According to r2SCAN+rVV10, BeHg<sub>2</sub>Zn<sub>2</sub>Se<sub>5</sub> (No. 119) (under uniaxial strain of -2.4% in the [100] direction) has a calculated E<sub>g</sub> of 0.7 eV.
According to DD-RSH-CAM, GaCl2I (C2/m) (at 3 GPa) has a calculated E<sub>g</sub> of 5.3 eV.
At the HSE level, spinel zinc gallate (No. 227) (under uniaxial strain of +3% in the [110] direction) shows a calculated E<sub>g</sub> of 4.2 eV.
At the HSE level, NaMoTl<sub>2</sub>F<sub>6</sub> (No. 225) ((111) biaxial strain, ε<sub>∥</sub> = +2%, ε<sub>⊥</sub> = 0) shows a calculated E<sub>g</sub> of 2.7 eV.
In the lab, unstrained SrAl2O4 (P21) shows an optical gap of 6.5 eV (onset of fundamental absorption in VUV spectra). At the r²SCAN level, strontium aluminate (SrAl<sub>2</sub>O<sub>4</sub>) (No. 5) ((010) biaxial strain, ε<sub>∥</sub> = +1.5%, ε<sub>⊥</sub> = 0) shows a calculated E<sub>g</sub> of 4.7 eV.
According to r²SCAN, B<sub>2</sub>PAs (No. 115) has a calculated E<sub>g</sub> of 1.3 eV.
At the r2SCAN+D3(BJ) level, InAl<sub>7</sub>N<sub>5</sub>AsP<sub>2</sub> (No. 6) shows a calculated E<sub>g</sub> of 0.0 eV.
At the WC level, AlBN2 (Pmc21) shows a calculated E<sub>g</sub> of 3.9 eV.
Experimentally, unstrained Mn2CoGa (F-43m) has a band gap of 0 eV (metallic, no gap). According to HSE, Mn<sub>2</sub>CoGa (No. 216) (+3.6% (001) biaxial strain) has a calculated E<sub>g</sub> of 0.0 eV.
At the r²SCAN level, YScIn<sub>2</sub>N<sub>4</sub> (No. 119) ((001) biaxial strain, ε<sub>∥</sub> = +4.5%, ε<sub>⊥</sub> = 0) shows a calculated E<sub>g</sub> of 1.3 eV.
According to HISS, potassium metagallate (KGaO<sub>2</sub>) (No. 33) has a calculated E<sub>g</sub> of 5.9 eV.
According to SCAN0, Si<sub>2</sub>CN<sub>4</sub> (No. 41) (+0.5% (001) biaxial strain) has a calculated E<sub>g</sub> of 6.9 eV.
At the optB88-vdW level, CaZn<sub>2</sub>P<sub>2</sub> (No. 164) (+4.5% axial strain along [11-20] at fixed cross-section) shows a calculated E<sub>g</sub> of 0.6 eV.
According to WC, SrRh2Sn2 (I4/mmm) has a calculated E<sub>g</sub> of 0.0 eV.
According to GGA-PBEsol, orthorhombic LaInO3 (Pnma) (-1.5% uniaxial strain along [100]) has a calculated E<sub>g</sub> of 2.9 eV.
According to HISS+SOC, VTa2B2 (P4/mbm) has a calculated E<sub>g</sub> of 0.0 eV.
At the HSE level, MgCdZn<sub>4</sub>Se<sub>2</sub>Te<sub>4</sub> (No. 21) (+3.6% [100]/[010] shear strain) shows a calculated E<sub>g</sub> of 2.0 eV.
At the HISS level, Zr<sub>4</sub>MoAl<sub>3</sub> (No. 139) shows a calculated E<sub>g</sub> of 0.0 eV.
According to HISS, Sn<sub>2</sub>PtS<sub>6</sub> (No. 164) (constrained to the Sn<sub>2</sub>PtSe<sub>6</sub> lattice) has a calculated E<sub>g</sub> of 1.7 eV.
At the optB88-vdW level, WSTe (No. 160) (-1.5% (0001) biaxial strain) shows a calculated E<sub>g</sub> of 0.7 eV.
At the HSE level, Y<sub>2</sub>Cl<sub>3</sub>I<sub>3</sub> (No. 174) shows a calculated E<sub>g</sub> of 3.3 eV.
At the r²SCAN level, Mg<sub>4</sub>Bi (No. 164) shows a calculated E<sub>g</sub> of 0.0 eV.
According to HSEsol+SOC, Au<sub>3</sub>Cu<sub>2</sub>Sn (No. 155) has a calculated E<sub>g</sub> of 0.0 eV.
When AgAlS2 (I-42d) is measured, the band gap is 3.13 eV (single crystal, room-temperature gap). At the AM05 level, silver aluminum sulfide (AgAlS<sub>2</sub>) (No. 156) shows a calculated E<sub>g</sub> of 1.8 eV.